Computed values

rutile SnO2 (P42/mnm) by PBE0@PBE => computed smallest direct gap 3.475 eV [lab value: band gap = 3.54 eV]
cubic PtSnS (P2_13), shear strain of +2.25% between the [110] and [001] directions by HSE06@PBE => computed smallest direct gap 1.223 eV
spinel silicon nitride, +1.5% (001) biaxial strain, out-of-plane dimension fixed by r2SCAN meta-GGA => computed smallest direct gap 3.792 eV [lab value: unstrained Si3N4 (c (cubic), Fd-3m): band gap = 4.8 eV]
tetragonal tantala (I4/mmm) by r2SCAN meta-GGA => computed smallest direct gap 2.113 eV [lab value: Ta2O5 (Amm2): band gap = 4.0 eV (powder, diffuse reflectance)]